DFT-PBE predicts that LiRuGa2 (space group Fm-3m) has a heat of formation of -0.34 eV per atom. DFT-PBE gives the (10-10) surface of SiGe (space group R-3m) (6.9 Å film, hydrogen-capped) an electron affinity of 3.42 eV. DFT-PBEsol gives In4HfGeSi2O14 (space group Cm) a volume of 13.0 Å³ per atom. DFT-r2SCAN predicts that the (100) surface of LaNiBP (space group P4/nmm) (10.1 Å film) has a calculated band gap of 0.00 eV. DFT-PBE gives the (110) surface of Cd2V2O7 (space group C2/m) (10.9 Å film) (remark: doubtful: it includes the strain energy of another functional's geometry) a surface energy γ of 0.31 J/m². MS2 predicts that In$_{6}$AlGaN$_{8}$ (space group Cm) has a conduction-band effective mass of 0.04 mₑ. DFT-PBEsol gives the (110) face of NaLiCl$_{2}$ (space group P4/mmm) (13.4 Å thick) an electron affinity of 1.36 eV. rigid-ion Morse (force field) gives ZnSiO3 (space group R32) a volume of 9.0 Å³ per atom. When ZnSiO3 (C2/c) is measured, the volume is 11.05 Å³/atom (diffraction). DFT-r2SCAN gives Nb substituting for Ta (4-fold site) in alpha-Ta5Si3 (space group I4/mcm) (10% Nb) a near-Fermi-level density of states (DOS, window half-width ≈ 0.4 eV) of 0.339 states/eV per atom. rev-vdW-DF2 predicts that Nb substituting for Zr ($\mathrm{Nb_{Zr}}$) in HfZrTiSe$_{6}$ (space group P3m1) (1 out of 4) has a near-Fermi-level density of states (DOS, window half-width ≈ 0.4 eV) of 0.256 states/eV per atom. HSE06@PBE predicts that a neutral W antisite on the S site ($\mathrm{W_{S}}$) in a sheet of tungsten disulphide (supercell size: 36 atoms) (remark: doubtful) has an ionization potential (IP) of 5.27 eV. DFT-PBEsol predicts that the (100) face of Mg$_{3}$Zn$_{2}$O$_{5}$ (space group C2/m) (12.9 Å thick) has a surface energy γ of 2.66 J/m². DFT-PBEsol gives carbon dioxide (space group P6$_{2}$22) a ρ$_{calc}$ of 3.023 g/cm³, an average distance from each atom to its closest neighbor of 1.386 Å, a lattice parameter along the a axis of 4.251 Å, a length of lattice vector c of 4.633 Å and an average bond length from C to its 4 closest atoms of 1.386 Å. Experimentally, CO2 (solid, Pa-3) has a density of 1.563 g/cm³ (dry ice). MS2 predicts that a two-dimensional (2D) nanosheet of Zn$_{2}$PBr (space group P3m1) (thickness of 4 layers) (remark: doubtful) has an electron affinity of 3.80 eV. rVV10 gives a sheet of ZrTiP2Cl2 (space group Pm) (1 layer) (remark: doubtful) an electron affinity of 4.85 eV. DFT-PBEsol predicts that the (0001) face of 4H-germanium (space group P6$_{3}$/mmc) (H-passivated thin film, t = 19.7 Å) has an electron affinity of 4.17 eV.